RaAuSeF [P4/nmm]
functional: r²SCAN
average volume per atom: 23.5 Å³ per atom

CaY₂SnO₆ [#146]
functional: r2SCAN+D3(BJ)
average volume per atom: 13.8 Å³ per atom

BaCa₈AsP₅ [#1]
functional: PBEsol
average volume per atom: 27.4 Å³ per atom

GaAlN2 [P4/mmm], at 12 GPa
functional: r2SCAN0
average volume per atom: 8.3 Å³ per atom

In3NAs2 [P3m1]
functional: r²SCAN
average volume per atom: 23.8 Å³ per atom

ullmannite-type IrSbS
functional: PET-OMat-S+D3(BJ) (machine-learned potential)
average volume per atom: 18.3 Å³ per atom
measured: IrSbS (Pca21): volume = 18.23 Å³/atom (diffraction)

In2SnS [I-42d], -0.75% biaxial strain in the (001) plane
functional: PBEsol
average volume per atom: 30.3 Å³ per atom

MgPd3Ag2 [P-3m1]
functional: r2SCAN+rVV10
average volume per atom: 15.7 Å³ per atom

CaMn₂Bi₂ [#139], at 0.5 gigapascals
functional: r²SCAN
average volume per atom: 26.6 Å³ per atom

Mg₂Zn₃Te₅ [#119], +1.5% uniaxial strain parallel to [110]
functional: LDA
average volume per atom: 29.3 Å³ per atom

In₅N₂As₃ [#44]
functional: r²SCAN
average volume per atom: 22.5 Å³ per atom

NbMo₅PtIr [#25]
functional: PET-MAD-S 1.6 (machine-learned potential)
average volume per atom: 15.7 Å³ per atom